Calculated properties

In the lab, unstrained Zn2GeO4 (R-3) shows a highest zone-centre phonon of 802 cm⁻¹ (micro-Raman). At the SevenNet-l3i5+D3(BJ) (machine-learned potential) level, Zn2GeO4 in Imma (on the lattice of Zn2ZrO4) (remark: without LO-TO splitting) shows a top zone-centre optical mode of 573 1/cm. According to HSE, ScNbMoGa in P4mm (+1% biaxial strain in the (110) plane, other dimensions held) (remark: without LO-TO splitting) has a top zone-centre optical mode of 274 1/cm. According to GGA-PBEsol, AgIr2CuAl4 in P4mm (remark: without LO-TO splitting) has a top zone-centre optical mode of 411 1/cm. According to HSE, ordered Mo0.25W0.75 in Immm (+2% biaxial strain in the (010) plane, other dimensions held) (remark: without LO-TO splitting) has a top zone-centre optical mode of 250 1/cm. At the HISS+SOC level, LiSrAs in P4/nmm (on the lattice of LiSrP) (remark: without LO-TO splitting) shows a top zone-centre optical mode of 429 1/cm. According to MACE-MPA-0 (machine-learned potential), La3As2Bi in P-3m1 (remark: without LO-TO splitting) has a top zone-centre optical mode of 160 1/cm. According to GGA-PBEsol, Ti2VC3 in P-3m1 (remark: without LO-TO splitting) has a top zone-centre optical mode of 702 1/cm. According to MACE-MPA-0 (machine-learned potential), CoPdB2 in Amm2 (remark: without LO-TO splitting) has a top zone-centre optical mode of 651 1/cm.